DFT results

* tetragonal PbSrF4 (space group No. 129): rev-vdW-DF2 average volume per atom 16.5 Å³/atom
* NaN3 (space group C2/m), at 6 GPa: rev-vdW-DF2 average volume per atom 11.8 Å³/atom
* Sr2ZnN2 (space group I4/mmm), -2% biaxial strain in the (100) plane: DFT (LDA) average volume per atom 17.4 Å³/atom [expt.: unstrained Sr2ZnN2 (I4/mmm): volume = 19.24 Å³/atom (diffraction)]
* TlInTi2S6 (space group Pmm2): PET-OMat-S (machine-learned potential) (remark: doubtful: it relaxed to a cell whose proportions differ from the given one's by over 8%) average volume per atom 26.7 Å³/atom
* orthorhombic TaAgO3 (space group No. 63): MACE-MPA-0 (machine-learned potential) (remark: doubtful: it relaxed to a cell whose proportions differ from the given one's by over 8%) average volume per atom 18.4 Å³/atom [expt.: TaAgO3 (R3c): volume = 12.10 Å³/atom (diffraction)]
* tetragonal C3Si (space group No. 115), +2% biaxial strain in the (001) plane: rSCAN average volume per atom 8.2 Å³/atom
* 21R-SiC: PET-OMat-S (machine-learned potential) average volume per atom 10.5 Å³/atom [expt.: SiC (P3m1): volume = 10.34 Å³/atom (diffraction)]
* orthorhombic Pt2CoFe (space group No. 65): PET-OMat-S (machine-learned potential) average volume per atom 13.7 Å³/atom
* trigonal ordered Ge0.5Sn0.5S1.5Se0.5 (space group No. 156): DFT (LDA) average volume per atom 20.9 Å³/atom
* cubic LaGe3 (space group No. 221): DFT-PBEsol average volume per atom 21.0 Å³/atom
* SrTiO3 (space group Amm2), at 1.5 GPa: DFT-PBEsol average volume per atom 11.7 Å³/atom [expt.: SrTiO3 (Pm-3m) at ambient pressure: volume = 11.91 Å³/atom (diffraction)]
* ZrSnTe4 (space group P-3m1), -0.5% biaxial strain in the (0001) plane: rVV10 average volume per atom 32.5 Å³/atom
* tetragonal AlAgCoTi (space group No. 99), -3.6% biaxial strain in the (001) plane: EAM (force field) (remark: doubtful: it relaxed to a cell whose proportions differ from the given one's by over 8%) average volume per atom 15.4 Å³/atom
* tetragonal HfSi2N4 (space group No. 122): GFN1-xTB (tight binding) (remark: doubtful: it relaxed to a cell whose proportions differ from the given one's by over 8%) average volume per atom 11.6 Å³/atom
* orthorhombic ordered Sn0.5625Si0.4375 (space group No. 35), +0.8% biaxial strain in the (001) plane: MACE-MPA-0 (machine-learned potential) average volume per atom 28.4 Å³/atom
* hexagonal Pb2SiC (space group No. 187): rev-vdW-DF2 (remark: doubtful: it relaxed to a cell whose proportions differ from the given one's by over 8%) average volume per atom 27.4 Å³/atom